{"compound": "La₅B₄N₉(010)", "space_group": "Pbcm", "method": "DFT (r2SCAN)", "surface energy σ [J m-2]": 1.07}
{"compound": "Bi₂ZnBa", "space_group": "I4/mmm", "system": "face: (0 0 1)", "method": "r2SCAN+rVV10", "weighted surface energy γ̄ (Wulff shape) [J m-2]": 0.58, "percentage area of the main crystallographic form in the equilibrium habit [%]": 42, "flatness of the equilibrium crystal habit": 1, "elongation of the Wulff shape": 1.02, "sphericity of the equilibrium crystal shape": 0.95, "formation energy ΔE_f for a 5 nm crystallite [eV per atom]": -0.479}
{"compound": "LiBeBO3", "space_group": "P21/c", "method": "r2SCAN+rVV10", "shear modulus μ [GPa]": 59, "E-modulus [GPa]": 148}
{"compound": "Ni₂SrSb₂(114)", "space_group": "I4/mmm", "method": "BEEF-vdW, on RPBE's structures", "E_ads(H) from BEEF-vdW [eV]": -0.14, "E_ads(S) from BEEF-vdW [eV]": -1.80, "BEEF-vdW adsorption energy difference (H minus S) [eV]": 1.67}
{"compound": "Au₁₆CrY₁₅", "space_group": "Fm3̄m", "method": "DFT-PBEsol", "heat of formation [eV per atom]": -0.79}
{"compound": "perovskite CrPrO₃", "method": "hybrid DFT (HSE06)", "remark": "4f levels left out", "calculated E_gap [eV]": 4.41, "experiment": "band gap 3.2 eV (powder, diffuse reflectance)"}
{"compound": "CdYCsSe₃(110)", "space_group": "Cmcm", "method": "DFT (r2SCAN)", "surface energy σ [J m-2]": 0.41}
{"compound": "HgTl₂Cl₈", "space_group": "C2/m", "system": "orbitals: Cl Hg Tl", "method": "r2SCAN+rVV10", "calculated energy gap of a single layer in vacuum [eV]": 2.34}
{"compound": "SrCu4F12", "space_group": "C2/m", "method": "r2SCAN+U", "shear modulus μ [GPa]": 40, "E-modulus [GPa]": 90}
{"compound": "Sc₄C₅", "space_group": "Pbam", "method": "DFT (r2SCAN)", "atomic volume [Å³ per atom]": 12.8}
{"compound": "Zr₂ScN₃", "space_group": "Immm", "method": "DFT (r2SCAN)", "DFT-r2SCAN adsorption energy of atomic hydrogen [eV]": -0.25, "ΔE_ads(OH) at the r²SCAN level [eV]": -1.664, "E_ads(H) − E_ads(OH) (r²SCAN) [eV]": 1.41}
{"compound": "Sn₃CaTe₄", "space_group": "Pm3̄m", "method": "optB86b-vdW", "magnetic moment [μB per atom]": 0.00}
{"compound": "Al₃YN₄", "space_group": "Cm", "method": "r2SCAN+rVV10", "atomic volume [Å³ per atom]": 12.2}
{"compound": "Bi₂TlSe₄", "space_group": "R3̄m", "method": "DFT (r2SCAN)", "remark": "on (0001)", "U_PZC from r2SCAN [V]": 1.07, "area-specific electrochemical double-layer capacitance at the r2SCAN level [μF/cm²]": 12.7}
{"compound": "Al₄Au₄La₃", "space_group": "Immm", "method": "DFT (r2SCAN)", "heat of formation [eV per atom]": -0.80}
{"compound": "Pd6S", "space_group": "P21/c", "method": "DFT (r2SCAN)", "crystallographic density D_x [g cm⁻³]": 10.47, "formation energy with respect to competing phases [meV per atom]": 24, "atomisation energy per atom [eV per atom]": 4.07, "DOS at the Fermi level [per eV per atom]": 0.49}